Calculated properties

Task: estimate the r2SCAN meta-GGA result for Be₉Ni₈Lu₂ (R-3m).
Answer: incompressibility 151 GPa

Task: estimate the r2SCAN+rVV10 result for Ba₂SbO₄ (I4/mmm).
Answer: cell volume per atom 17.0 Å^3/atom

Task: estimate the crystal optics for second-harmonic generation (r2SCAN+rVV10's bands, shifted to HSE06's gap) result for CaNaP (F-43m) (wavelength: 1550).
Answer: birefringence at a wavelength of 1550 nm 0.000

Q: What does r2SCAN meta-GGA give for La2TcO5 (C2/c)?
A: The largest local moment is 1.70 μB, the saturation magnetisation μ_0M_s is 0.00 T and the energy gain of the FM state over the most stable alternative spin configuration is -32 meV per magnetic atom.

Task: estimate the r2SCAN+rVV10 result for SnTiS₃ (P2₁/c).
Answer: net magnetization 0.00 μ_B/atom

Q: What does r2SCAN+U give for CuFe2F8 (C2/m)?
A: The calculated Eg^dir is 1.83 eV.

Q: What does r2SCAN meta-GGA give for NbErBa₂O₆ (Fm-3m) (remark: 4f levels left out)?
A: The calculated Eg^dir is 3.53 eV.

Q: What does r2SCAN meta-GGA give for AgNaO₂ (C2/m)?
A: The calculated VBM–CBM gap is 0.98 eV.

Task: estimate the r2SCAN meta-GGA result for ZnSiF6 (R-3).
Answer: calculated density 3.90 g/cc, energy relative to the most stable decomposition products -31 meV per atom and cohesion energy 4.54 eV atom⁻¹

Q: What does DFT (PBE) give for RhMnP (P-62m)?
A: The largest local moment is 3.12 μB, the saturation magnetisation μ_0M_s is 0.91 T, the abs(P(EF)) is 69 % and the energy gain of the FM state over the most stable alternative spin configuration is 78 meV per magnetic atom.
In experiments on it, the saturation moment per atom is 1 μB (4.2 K, magnetization).

Task: estimate the r2SCAN meta-GGA result for U₂BC (C2/m).
Answer: cell volume per atom 13.9 Å^3/atom

Q: What does r2SCAN+rVV10 give for LaNa₃Br₆ (R-3)?
A: The net magnetization is 0.00 μ_B/atom.

Q: What does r2SCAN meta-GGA give for CaC2O5 (Cc)?
A: The calculated VBM–CBM gap is 5.80 eV.

Task: estimate the r2SCAN+rVV10 result for W₂Ti₃O₁₁Cl₂ (P1).
Answer: calculated density 4.91 g/cc, energy relative to the most stable decomposition products 37 meV per atom and cohesion energy 6.31 eV atom⁻¹

Task: estimate the r2SCAN+U result for RuVO5 (C2/c).
Answer: E_form -1.69 eV atom⁻¹

Q: What does r2SCAN meta-GGA give for Os₆YLuB₄ (P6/mmm)?
A: The cell volume per atom is 13.2 Å^3/atom.